NiSbO2 (C2221), +3% uniaxial strain along [100] / r²SCAN / longest distance from O to its first shell of neighbours: 2.287 Å / mean transverse strain: -0.993 %
GaAlSi2O6 (P31m) / LDA (remark: doubtful: it includes the strain energy of another functional's geometry) / energy of mixing from GaSiO3 and AlSiO3 in the P-31m structure: -19.47 meV/atom
Ga3P2Sb (I-4m2), at 6 GPa / r²SCAN / change in volume: -6.742 %
ordered W1.5Mo0.5Ru (Cmmm), on the lattice of Nb3MoRu2 / r²SCAN / mean distance to the nearest neighbour: 2.689 Å / mean distance from the W site to its first shell of neighbours: 2.830 Å
Ni2V2GeSi (P4mm) / GGA-PBEsol / volume: 12.4 Å³ per atom
Y2C electride (R-3m) / GGA-PBEsol / volume: 22.3 Å³ per atom [experiment: volume 22.71 Å³/atom (diffraction)]
CuCo3W2 (R-3m) / SevenNet-l3i5 (machine-learned potential) / bulk modulus: 283 GPa
Ag3WO3F3 (R3) / Hartree-Fock (remark: doubtful: it relaxed to a cell whose proportions differ from the given one's by over 8%) / shear modulus (Hill average): 12.58 GPa / Young's modulus (Hill average): 34.29 GPa / elastic constant C11: 75.41 GPa / elastic constant C12: 44.13 GPa / elastic constant C13: 28.68 GPa
AlIrMnTa (F-43m), +1.5% uniaxial strain along [111], other dimensions held / optPBE-vdW / lowest optical phonon at the zone centre (negative if imaginary): 153.6 cm⁻¹
TiZr2HfO8 (P-42m), -1% biaxial strain in the (100) plane / PET-OMat-S (machine-learned potential) / volume: 10.9 Å³ per atom
GaScCO (R-3m) / MACE-MPA-0 (machine-learned potential) / lowest optical phonon at the zone centre (negative if imaginary): 93.20 cm⁻¹
pyrochlore V2Lu2O7 / HSE (remark: doubtful) / calculated band gap: 2.06 eV
Ba3SrAg4Te6 (Cm) / PET-OMAD-S (machine-learned potential) / bulk modulus: 37 GPa
ScY3As3S (Amm2) / HSE / volume: 22.7 Å³ per atom
Al2RhNi (P3m1) / GGA-PBEsol / volume: 13.5 Å³ per atom
ZnInTlSiTe4 (I222) / HSE (remark: without LO-TO splitting) / top optical phonon: 357 cm⁻¹
Al2PNbO8 (Cmmm) / M06-SX / calculated band gap: 3.21 eV
In4Sb3Se (Pmm2) / GGA-PBEsol (remark: without LO-TO splitting) / top optical phonon: 149 cm⁻¹
Nb3Mo3Al2C4 (P3m1) / PET-MAD-S 1.6 (machine-learned potential) / bulk modulus: 192 GPa
Be2RbF5 (C2), +6.75% shear strain between [001] and [010] / GGA-PBEsol / static permittivity: 5.3
BaSrMgWO6 (F-43m), at 5 GPa / HSE / volume: 12.4 Å³ per atom
PbK2GeBr6 (R3), at 3 GPa / HSE / lattice constant a: 7.840 Å / lattice constant c: 17.93 Å / density: 4.372 g/cm³ / mean distance to the nearest neighbour: 2.833 Å / shortest distance from Pb to its first shell of neighbours: 2.920 Å / longest distance from Pb to its first shell of neighbours: 2.951 Å
B19 WIr (Pmma), +0.8% biaxial strain in the (001) plane / HSE (remark: without LO-TO splitting) / top optical phonon: 188 cm⁻¹
K2Tl3InBr6 (C2), +1.5% biaxial strain in the (001) plane / GGA-PBEsol / energy relative to the unstrained cell: 0.805 meV/atom / mean in-plane stress, positive in tension: 0.244 GPa
HfGe (P63/mmc), started as NiAs type / PET-OMAD-S (machine-learned potential) / volume: 20.2 Å³ per atom
SnNiAuIn (P3m1) / SCAN+rVV10 / density of states within about 0.2 eV of the Fermi level: 0.443 states/eV per atom / mean Fermi velocity: 8.403 10⁵ m/s
Ta2HfO7 (Pa-3) / PET-OMAD-S+D3(BJ) (machine-learned potential) (remark: without LO-TO splitting) / top optical phonon: 1010 cm⁻¹
Ta4C (I41/amd) / HSE (remark: without LO-TO splitting) / top optical phonon: 634 cm⁻¹
ordered NbS1.25Se0.75 (P3m1) / HISS / calculated band gap: 0.00 eV
Mg2ZnO3 (I4/mmm), -1.2% uniaxial strain along [110] / GGA-PBEsol / volume: 9.4 Å³ per atom
β-GaS (P63/mmc), -2.25% uniaxial strain along [0001] / LDA / volume: 20.3 Å³ per atom [experiment: unstrained GaS (P63/mmc): volume 21.57 Å³/atom (diffraction)]
Co2NbB4 (Immm) / PET-OMat-S (machine-learned potential) / lowest optical phonon at the zone centre (negative if imaginary): 190.5 cm⁻¹